DFT results

We ran HSE06 hybrid DFT on BiCuOSe in P4/nmm, tetragonal and found that its net magnetic moment is 0.00 μB/atom. We ran r2SCAN meta-GGA on LuCoSi$_{3}$ in Cmmm, orthorhombic and found that its volume is 15.6 Å³/atom. We ran G0W0@r²SCAN, before the exciton on WO$_{3}$ in R3, rhombohedral and found that its calculated band gap by G0W0, before the exciton is 3.63 eV. When Rb$_{3}$(CO$_{3}$)F in R-3c, rhombohedral is calculated with HSE06 hybrid DFT, the calculated least direct gap is 5.39 eV. We ran linear response in PBEsol on MgGa$_{2}$ in Cmcm, orthorhombic and found that its electron-phonon coupling λ is 0.94. We ran r2SCAN meta-GGA on KReO$_{4}$ in F-43m, cubic and found that its density is 1.88 g/cm³ and its cohesive energy is 5.20 eV/atom. When KReO4 (tetragonal, I41/a) is measured, the density is 4.68 g/cm³. We ran r²SCAN+rVV10 on K2SeS2 in Cmc21 and found that its volume is 27.1 Å³/atom. We ran r²SCAN+rVV10 on K$_{3}$Be$_{2}$F$_{7}$ in P2$_{1}$/c, monoclinic (remark: without LO-TO splitting) and found that its highest zone-center phonon frequency is 956 cm-1. We ran r2SCAN meta-GGA on Ca2SnGeO6 in Fm-3m and found that its formation energy is -2.38 eV/atom. When Y2WO6 in P212121 is calculated with the Bethe-Salpeter equation (on r²SCAN's bands, from G0W0's gap), the calculated photon energy of the first bright exciton (counted from G0W0's gap) is 4.47 eV. We ran r²SCAN+rVV10 on NaCuS in Pnma, orthorhombic and found that its volume is 15.6 Å³/atom. When BiSe in I4/mmm is calculated with r²SCAN with spin-orbit coupling, the inversion energy by r2SCAN (negative if inverted) is -0.29 eV. We ran r2SCAN meta-GGA on Li$_{2}$Tm$_{3}$PS$_{4}$ in P3m1, trigonal and found that its formation energy is -2.06 eV/atom. When KNaTiO3 in C2/c is calculated with r²SCAN+rVV10 (remark: without LO-TO splitting), the highest zone-center phonon frequency is 812 cm-1. We ran DFT (PBEsol) on KMg$_{2}$In$_{4}$ in P4/mmm, tetragonal and found that its resistivity at 300 K of a square wire 8 nm wide is 16.2 μΩ cm. When YCuSi in P6$_{3}$/mmc, hexagonal is calculated with r2SCAN meta-GGA, the volume is 18.6 Å³/atom. Measurements on YCuSi (P63/mmc) find a volume of 18.49 Å³/atom (diffraction).